{"compound": "Al8As7Sb", "space_group": "Pm", "system": "neutral H interstitial, 32-atom cell", "method": "HSE06+D3(BJ)", "computed widest band gap in the vicinity of the Fermi level [eV]": 1.738, "computed energy gap between occupied and unoccupied states [eV]": 0.000}
{"compound": "6H-SiC", "system": "In_{Si} (site 1 of 3), 1-in-24 replacement", "measured": "undoped SiC (6H, P63mc): band gap = 3.0 eV (298 K)", "method": "PBEsol", "computed widest band gap in the vicinity of the Fermi level [eV]": 1.418, "computed energy gap between occupied and unoccupied states [eV]": 0.000}
{"compound": "Mg2ZnO3", "space_group": "P3m1", "system": "Al_{Mg} (site 3 of 4), doped with 8.33% aluminum", "method": "r2SCAN", "computed widest band gap in the vicinity of the Fermi level [eV]": 2.154, "computed energy gap between occupied and unoccupied states [eV]": 0.000}
{"compound": "Ge3Si3N8", "space_group": "C2", "system": "In_{Si} (site 1 of 2), 1-in-6 replacement", "method": "PBE", "computed widest band gap in the vicinity of the Fermi level [eV]": 2.275, "computed energy gap between occupied and unoccupied states [eV]": 0.000}
{"compound": "alpha-cristobalite SiO2", "space_group": "P41212", "system": "neutral v_{Si}, supercell size: 24 atoms", "measured": "undoped SiO2 (amorphous, fused silica): band gap = 9.0 eV (298 K)", "method": "PBE", "computed widest band gap in the vicinity of the Fermi level [eV]": 3.859, "computed energy gap between occupied and unoccupied states [eV]": 0.938}
{"compound": "ferroelectric orthorhombic ZrO2", "system": "neutral v_{Zr}, supercell size: 24 atoms", "measured": "undoped ZrO2 (phase not stated): band gap = 5.8 eV (indirect)", "method": "PBE0", "computed widest band gap in the vicinity of the Fermi level [eV]": 2.531, "computed energy gap between occupied and unoccupied states [eV]": 1.879, "total magnetic moment per cell [Bohr magnetons]": 4, "largest local magnetic moment (spin contribution) [Bohr magnetons]": 0.877}
{"compound": "Al2B3As5", "space_group": "Cm", "method": "r2SCAN", "computed widest band gap in the vicinity of the Fermi level [eV]": 0.612, "computed energy gap between occupied and unoccupied states [eV]": 0.612}
{"compound": "HfZrTi2O8", "space_group": "Cm", "system": "neutral v_{O} (site 2 of 8), supercell size: 36 atoms", "method": "vdW-DF-cx", "computed widest band gap in the vicinity of the Fermi level [eV]": 2.567, "computed energy gap between occupied and unoccupied states [eV]": 0.114}
{"compound": "Cs2SnBr2I4", "space_group": "I4/mmm", "measured": "Cs2SnBr2I4 (alloy, Fm-3m): optical gap = 1.4 eV (film, UV-vis-NIR absorption edge)", "method": "PBE0", "computed widest band gap in the vicinity of the Fermi level [eV]": 2.348, "computed energy gap between occupied and unoccupied states [eV]": 1.976}
{"compound": "SnSi4C5", "space_group": "R3m", "system": "neutral C_{Si} (site 3 of 4), supercell size: 40 atoms", "method": "PBE0@PBE", "computed widest band gap in the vicinity of the Fermi level [eV]": 2.258, "computed energy gap between occupied and unoccupied states [eV]": 2.258}
{"compound": "double perovskite Cs2AgInBr6", "space_group": "Fm-3m", "system": "Se_{Br}, doped with 16.7% selenium", "measured": "undoped Cs2AgInBr6 (Fm-3m): optical gap = 2.36 eV (powder, diffuse reflectance)", "method": "PBEsol", "remark": "doubtful", "computed widest band gap in the vicinity of the Fermi level [eV]": 0.209}
{"compound": "Mg2CdO3", "space_group": "C2/m", "system": "P_{O} (next to 2 Cd and 4 Mg), doped with 8.33% phosphorus", "method": "HSE06", "remark": "doubtful: a missing or small moment may come from starting with too little spin, or none", "computed widest band gap in the vicinity of the Fermi level [eV]": 0.722, "computed energy gap between occupied and unoccupied states [eV]": 0.000, "total magnetic moment per cell [Bohr magnetons]": 0.000, "largest local magnetic moment (spin contribution) [Bohr magnetons]": 0.000}
{"compound": "PbMnI4", "space_group": "R-3m", "system": "Br_{I} (next to 3 Mn), 1-in-16 replacement", "method": "r²SCAN+rVV10", "computed widest band gap in the vicinity of the Fermi level [eV]": 2.117, "computed energy gap between occupied and unoccupied states [eV]": 2.117}
{"compound": "GeSi2", "space_group": "P3m1", "system": "P substituting for Si (next to 4 Si), 1 in 16", "method": "HSE06", "remark": "doubtful", "computed widest band gap in the vicinity of the Fermi level [eV]": 0.560, "total magnetic moment per cell [Bohr magnetons]": 0.500, "largest local magnetic moment (spin contribution) [Bohr magnetons]": 0.007}
{"compound": "CsCNS", "space_group": "Pnma", "system": "Ga substituting for C, 1 in 8", "method": "HSE06", "remark": "doubtful", "computed widest band gap in the vicinity of the Fermi level [eV]": 2.291}
{"compound": "Cd2SeSO8", "space_group": "Pm", "system": "Ag_{Cd} (site 2 of 2), 1-in-4 replacement", "method": "PBE0", "remark": "doubtful: a missing or small moment may come from starting with too little spin, or none", "computed widest band gap in the vicinity of the Fermi level [eV]": 2.860, "computed energy gap between occupied and unoccupied states [eV]": 0.000, "total magnetic moment per cell [Bohr magnetons]": 0.000, "largest local magnetic moment (spin contribution) [Bohr magnetons]": 0.000}